Simulation summary

cubic PbTiO$_{3}$ (space group Pm-3m)
functional: DFT-PBEsol
bulk elastic modulus: 190 GPa
lab value: PbTiO3 (P4mm): bulk modulus 81.56 GPa

Sn$_{3}$GeSi$_{3}$ (space group Cm)
functional: PET-OMAD-S (machine-learned potential)
bulk elastic modulus: 59 GPa

Rh$_{2}$PtNi (space group P3m1)
functional: PET-OMat-S (machine-learned potential)
bulk elastic modulus: 227 GPa

PtNiGeSi (space group Pm)
functional: PET-OMat-S (machine-learned potential)
bulk elastic modulus: 151 GPa

Ti$_{3}$W$_{9}$Al$_{4}$ (space group C2)
functional: EAM (force field)
bulk elastic modulus: 236 GPa

ZnO (space group Fm-3m), on the lattice of NiO
functional: PET-MAD-S 1.6 (machine-learned potential)
bulk elastic modulus: 303 GPa
lab value: unstrained ZnO (P63mc): bulk modulus 143.6 GPa (ultrasonics)

wurtzite GaP
functional: DFT (LDA)
bulk elastic modulus: 92 GPa
lab value: GaP (F-43m): bulk modulus 88.7 GPa

Ca$_{3}$BiCl$_{3}$ (space group Pm-3m)
functional: PET-OMat-S+D3(BJ) (machine-learned potential)
bulk elastic modulus: 32 GPa

ScB$_{3}$O$_{6}$ (space group C2)
functional: DFT-PBE
bulk elastic modulus: 85 GPa

Rb$_{4}$TiPtH$_{12}$ (space group P-3m1)
functional: PET-MAD-S 1.6+D3(BJ) (machine-learned potential)
bulk elastic modulus: 18 GPa

ScInGa2S6 (space group R3)
functional: SevenNet-0 (machine-learned potential)
bulk elastic modulus: 74 GPa

CaNbO$_{2}$S (space group P4/mmm)
functional: DFT-PBE
bulk elastic modulus: 128 GPa

AuPt (space group P4/mmm)
functional: DFT-PBEsol
bulk elastic modulus: 227 GPa

Na3As-type K$_{3}$As
functional: DFT (LDA)
bulk elastic modulus: 16 GPa

Sc$_{4}$YN$_{5}$ (space group R-3m)
functional: PET-OMAD-S (machine-learned potential)
bulk elastic modulus: 195 GPa

ZrRh (space group Pm-3m)
functional: MACE-MPA-0 (machine-learned potential)
bulk elastic modulus: 160 GPa